DFT results

When CdBeGeTe<sub>4</sub> (I-4) is calculated with WC, the volume is 29.2 Å³/atom.
We ran DFT (PBEsol) on Ru<sub>3</sub>IrSr<sub>8</sub> (Pm-3m) (remark: doubtful: the cell and its end members may not have kept one structure) and found that its excess enthalpy over a mechanical mixture of Fm-3m Sr<sub>2</sub>Ir and Fm-3m Sr<sub>2</sub>Ru is -9.929 meV per atom.
We ran r2SCAN meta-GGA on BiCa<sub>2</sub>NaO (P4/mmm) and found that its heat of formation is -1.77 eV per atom.
When Cd<sub>3</sub>MgSeS<sub>3</sub> (R3m) is calculated with r²SCAN+D3(BJ)-ATM, the volume is 25.2 Å³/atom.
We ran DD-PBE0 on K3NaCl4 (Cmmm) and found that its theoretical bandgap is 8.69 eV.
We ran HSEsol on BiLi<sub>2</sub>K (Pmmn) and found that its theoretical lowest direct bandgap is 0.802 eV.
We ran HSE06 hybrid DFT on AuNiMoTi (P4mm) and found that its theoretical bandgap is 0.00 eV.
When Sr2SiO4 (P21/m) is calculated with rigid-ion Morse (force field), the G<sub>VRH</sub> is 17.35 GPa, the aggregate Young's modulus Y (VRH) is 46.52 GPa, the ν<sub>VRH</sub> is 0.340, the isotropic aggregate V<sub>P</sub> is 4.213 km/s, the v<sub>t</sub> (polycrystal) is 2.072 km/s and the elastic Debye temperature θ<sub>D</sub> is 276.7 K.
In experiments on SO2 (Aea2) at ambient pressure, the highest zone-centre phonon is 1322 cm⁻¹ (infrared absorption). When SO<sub>2</sub> (Aea2) (at a pressure of 1 GPa) is calculated with rev-vdW-DF2 (remark: without LO-TO splitting), the ω<sub>max</sub>(Γ) is 1237 cm^-1.
We ran DFT (PBEsol) on CuNiSr<sub>2</sub>P<sub>2</sub> (Amm2) and found that its volume is 19.7 Å³/atom.
When AlAg<sub>2</sub>Ti (Fm-3m) is calculated with MACE-MPA-0 (machine-learned potential), the volume is 16.6 Å³/atom.
When GaMn<sub>2</sub>Cr (Fm-3m) (ε<sub>biax</sub> = +2.4% in the (001) plane, all other strains zero) is calculated with DFT-LDA (remark: doubtful), the theoretical bandgap is 0.00 eV.
When Sn<sub>2</sub>Ge<sub>5</sub>Pb (R3m) is calculated with PET-MAD-S 1.6 (machine-learned potential), the heat of formation is 0.14 eV per atom.
We ran HSE06 hybrid DFT on AlCu<sub>2</sub>Ru (F-43m) (remark: without LO-TO splitting) and found that its ω<sub>max</sub>(Γ) is 306 cm^-1.
We ran r2SCAN meta-GGA on Li<sub>4</sub>HF<sub>3</sub> (Pm-3m) and found that its heat of formation is -2.48 eV per atom.
We ran DFT (PBEsol) on ZnRu<sub>2</sub>Zr (P4/mmm) and found that its electronic DOS in a window of about ±0.2 eV centered on the Fermi energy is 1.133 states/eV per atom, its average Fermi velocity is 2.992 10⁵ m/s, its G<sub>VRH</sub> is 69.87 GPa, its aggregate Young's modulus Y (VRH) is 187.8 GPa, its C<sub>11</sub> is 293.9 GPa and its C<sub>12</sub> is 125.2 GPa.